Simulation summary

Within DFT (PBEsol), FeInRh2 [P4/mmm] (under uniaxial strain of -4.5% in the [100] direction) is found to have a lowest ω_opt(Γ) (< 0 if imaginary) of 133.5 cm-1. Within PET-MAD-S 1.6 (machine-learned potential), NaZnSb [P-6m2] is found to have a C44 of 4.04 GPa and a Poisson's ratio (Hill) of 0.297. Within PET-OMAD-S+D3(BJ) (machine-learned potential), Cd3Hg2Se5 [R3m] is found to have an atomic volume of 27.5 Å^3/atom. Cl6Rb2Zr [R-3] (biaxially strained by +3.6% in the (11-20) plane) was studied in vdW-DF-cx (remark: doubtful), where its atomic volume equals 29.1 Å^3/atom. Measurements on unstrained Cl6Rb2Zr (Fm-3m) find a volume of 29.29 Å³/atom (diffraction). Cl [P21/c] was studied in DFT-LDA, where its atomic volume equals 22.9 Å^3/atom. In experiments on Cl (Cmce), the volume is 27.53 Å³/atom (22 K, diffraction). AsGa2N [P3m1] was studied in PBEsol+D3(BJ), where its calculated energy band gap equals 0.00 eV. Within HSE06 hybrid DFT, AuPd2Zn3 [P4/mmm] is found to have a calculated energy band gap of 0.00 eV. Al2Ga3Sb5 [I-4m2] was studied in r2SCAN meta-GGA (remark: doubtful), where its mean phonon thermal conductivity κph at a temperature of 300 K equals 37.88 W/(m K). La2PtRhP2 [P-6m2] was studied in HSE06 hybrid DFT, where its calculated energy band gap equals 0.00 eV. Within DFT (PBEsol), CdLi2Se4Si [I-42m] is found to have a lowest ω_opt(Γ) (< 0 if imaginary) of 52.07 cm-1, a mean clamped-ion dielectric constant of 5.874 and a n∞ (orientational average) of 2.424. Within HSE06 hybrid DFT, AgCl2K [R-3m] is found to have a calculated density of 2.330 g/cm3, an average nearest-neighbor distance ⟨dNN⟩ of 2.547 Å, a cell length a of 4.803 Å, a lattice constant c of 23.31 Å and an Ag-site bond length averaged over the 2 nearest neighbours of 2.337 Å. Within DFT (PBEsol), Li2MgSe4Si [Pmn21] is found to have a polycrystalline shear modulus in the Voigt-Reuss-Hill approximation of 12.96 GPa, a modulus of elasticity (Hill average) of 34.68 GPa, a Poisson's ratio (Hill) of 0.338, a polycrystalline P-wave velocity of 3.941 km/s and a transverse elastic wave velocity in the polycrystal of 1.949 km/s. Within r2SCAN meta-GGA, Au4InSrZn [I-4m2] is found to have a heat of formation of -0.49 eV atom⁻¹. Within vdW-DF3-opt1, BiCaClMg [R-3m] is found to have an atomic volume of 27.5 Å^3/atom. Ni3AuIn4 [Im-3m] was studied in DFT (PBEsol), where its N(E) within ~0.2 eV of EF equals 0.384 states/eV per atom, its polycrystalline shear modulus in the Voigt-Reuss-Hill approximation equals 34.13 GPa, its modulus of elasticity (Hill average) equals 94.13 GPa, its C11 equals 147.2 GPa, its C12 equals 120.7 GPa and its C44 equals 62.98 GPa. CsRbTe2 [Pmc21] was studied in DFT-LDA, where its atomic volume equals 38.6 Å^3/atom. Within r2SCAN meta-GGA, In3Al2P2Sb3 [R3m] (+3% biaxial strain in the (0001) plane) is found to have a cell length a of 4.475 Å, a lattice constant c of 52.31 Å, a calculated density of 4.533 g/cm3, an average nearest-neighbor distance ⟨dNN⟩ of 2.609 Å, a shortest center-to-vertex distance in the In coordination polyhedron of 2.565 Å and a largest In–ligand distance in the first coordination shell of 2.845 Å. CaCo4Ge4Yb [Cmmm] was studied in r2SCAN meta-GGA, where its Ca–neighbour distance averaged over the 16 closest atoms equals 3.147 Å. TaVNi6 [Cmmm] was studied in HSE06 hybrid DFT, where its atomic volume equals 11.4 Å^3/atom. Na2YBiTe4 [P2/m] was studied in DFT-LDA (remark: doubtful), where its hole effective mass (harmonic mean over directions) equals 0.368 m_e. Within HSE06 hybrid DFT, Sc4As3N [Pm-3m] (remark: doubtful: it includes the strain energy of another functional's geometry) is found to have an E_mix (ref. ScN and ScAs, both Fm-3m) of 382.6 meV/atom. AlGa2Sb5Tl2 [R3m] was studied in HSEsol, where its calculated energy band gap equals 0.00 eV. Within vdW-DF-cx, CdZn2S3 [I-4m2] (+3% biaxial strain in the (001) plane, other dimensions held) is found to have an E_strain of 16.30 meV/atom and a mean in-plane normal stress in the tension-positive convention of 3.711 GPa. CaNNiP [P4/nmm] was studied in MACE-MPA-0 (machine-learned potential) (remark: without LO-TO splitting), where its ω_max(Γ) equals 918 cm-1. Within HSE06 hybrid DFT, Mn2FeSi [F-43m] (remark: not the ground state) is found to have a net spin moment of 2.74 μ_B/atom. SSe3Zn4 [P3m1] (biaxially strained by -1.5% in the (0001) plane) was studied in HSE06 hybrid DFT, where its calculated energy band gap equals 2.45 eV. N6RuTa3V2 [P-6] was studied in HSE06 hybrid DFT, where its heat of formation equals -0.71 eV atom⁻¹. Within DFT (PBEsol), As2Ca2Zn [Cmc21] is found to have a transverse elastic wave velocity in the polycrystal of 2.738 km/s and a ΘD (elastic) of 317.9 K. Within PET-MAD-S 1.6 (machine-learned potential), AgCuSn2 [P4/mmm] is found to have a lowest ω_opt(Γ) (< 0 if imaginary) of 17.13 cm-1. MgZn5S4Se2 [P3m1] (+2% biaxial strain in the (0001) plane) was studied in MACE-MPA-0 (machine-learned potential), where its E_strain equals 6.428 meV/atom and its mean in-plane normal stress in the tension-positive convention equals 2.279 GPa. Within r2SCAN meta-GGA, C2GaTa3 [P63/mmc] is found to have a N(E) within ~0.4 eV of EF of 0.200 states/eV per atom. BaO6Pb2Sr [I-42m] was studied in SCAN (remark: doubtful: it includes the strain energy of another functional's geometry), where its heat of formation equals -1.91 eV atom⁻¹.